First-principles data

[DFT (r2SCAN)] orthorhombic Sr4Al5Sn (Amm2): average volume per atom = 30.8 Å3/atom
[EAM (force field)] Pd2Al (P63/mmc): average volume per atom = 15.7 Å3/atom
[vdW-DF] tetragonal Cs2BaF4 (I4/mmm): average volume per atom = 28.5 Å3/atom
[OFR2] hexagonal ScCdGa (P-6m2): average volume per atom = 19.1 Å3/atom
[GFN1-xTB (tight binding)] 1T-PtS2 (P-3m1), +1% biaxial strain in the (10-10) plane: average volume per atom = 17.5 Å3/atom [measured: unstrained PtS2 (P-3m1): volume 18.26 Å³/atom (diffraction)]
[AM05] Ti2Ni4AlGa (P4/mmm) (remark: doubtful: it relaxed to a cell whose proportions differ from the given one's by over 8%): average volume per atom = 12.4 Å3/atom
[SevenNet-l3i5 (machine-learned potential)] tetragonal AlSr2NbO6 (P4/mmm), P4/mmm-ordered, unlike-pair fraction 67%: average volume per atom = 12.4 Å3/atom
[DFT (r2SCAN)] VP4 (C2/c), +0.5% biaxial strain in the (100) plane: average volume per atom = 15.8 Å3/atom
[DFT (LDA)] monoclinic C4H8N2O4 (C2/m), under 2 GPa pressure: average volume per atom = 8.1 Å3/atom [measured: C4H8N2O4 (C2/m) at ambient pressure: volume 9.35 Å³/atom (diffraction)]
[DFT (r2SCAN)] tetragonal ordered Na0.5Li0.5BaNb2O6 (I4/mmm), under 9 GPa pressure: average volume per atom = 12.3 Å3/atom
[DFT (LDA)] HfPdSb (P-62m), +1% biaxial strain in the (0001) plane: average volume per atom = 18.7 Å3/atom
[SevenNet-0 (machine-learned potential)] orthorhombic ZrCoSi (Pnma), under biaxial strain of -1.2% in the (010) plane: average volume per atom = 14.8 Å3/atom
[DFT (r2SCAN)] rhombohedral Ca4CdSn2 (R-3m), under 4 GPa pressure: average volume per atom = 28.6 Å3/atom
[PET-OMAD-S (machine-learned potential)] trigonal Hf5NbAl2C4 (P3m1): average volume per atom = 14.7 Å3/atom
[PET-MAD-S 1.6 (machine-learned potential)] hexagonal V4ZnC2As (P-6m2), uniaxial [11-20] strain of +1.5%: average volume per atom = 11.8 Å3/atom
[r²SCAN+rVV10] Ni2CuS6 (C2/m): average volume per atom = 16.0 Å3/atom